Within r2SCAN, NaCl-type CdTe (-4.5% biaxial strain in the (001) plane) is found to have an atomic volume of 26.8 Å3/atom. Experimentally, unstrained CdTe (F-43m) has a volume of 34.01 Å³/atom (diffraction).
gallium zinc tin oxide (Ga$_2$ZnSnO$_6$) in P$\bar{6}$m2, No. 187 was studied in MACE-MPA-0 (machine-learned potential), where its wavenumber of the lowest-lying optical phonon at the Brillouin zone centre (negative if imaginary) equals -48.98 cm-1.
indium gallium aluminum oxide (In$_2$GaAlO$_6$) in P$\bar{6}$m2, No. 187 was studied in PBEsol+D3, where its wavenumber of the lowest-lying optical phonon at the Brillouin zone centre (negative if imaginary) equals 86.42 cm-1.
Within PBE, GeZrO$_4$ in P$\bar{4}$m2, No. 115 (on the lattice of NbZrO4) is found to have a nearest-neighbor distance averaged over all atoms of 2.009 Å and a mean distance d$_{avg}$ of the 4 nearest atoms from the Ge site of 1.991 Å.
cesium lead oxide (Cs$_2$PbO$_3$) in Cmcm, No. 63 (+3% biaxial strain in the (001) plane, other dimensions held) was studied in HSE06@PBE, where its computed minimum direct band gap equals 2.771 eV.
Ge$_3$N$_2$ in R3m, No. 160 was studied in PBE, where its DOS within ~0.2 eV of E$_F$ equals 0.252 states/eV per atom.
ordered Si$_{1.5}$Ge$_{0.5}$C in P3m1, No. 156 (at 5 GPa) was studied in r2SCAN, where its DOS within ~0.4 eV of E$_F$ equals 0.157 states/eV per atom.
Within PET-OMat-S (machine-learned potential), Ge$_2$Sc$_2$Se$_2$Te$_3$ in Cm, No. 8 (remark: without LO-TO splitting) is found to have a highest phonon wavenumber at q = 0 (without LO–TO splitting) of 218 cm-1.